Calculated properties

We ran derived from DFT (r2SCAN) on CsRbSc6In6(NO2)2F40 [P-1] (start: r²SCAN) and found that its starting DFT (r2SCAN) gap for G0W0 is 3.93 eV. Measurements on CuS2 (P21) find a volume of 15.46 Å³/atom (293 K, diffraction). When CuS2 [Pnma] is calculated with r2SCAN+rVV10, the V/N is 16.6 A^3/atom. When Na4SnTe4 [P-42_1c, no. 114] is calculated with DD-r2SCANH with spin-orbit coupling, the DD-r²SCANH direct–fundamental gap difference Eg,dir − Eg is 0.00 eV. We ran r2SCAN+U on Fe6Ni3O15Te [R32, no. 155] and found that its bulk modulus B is 201 GPa.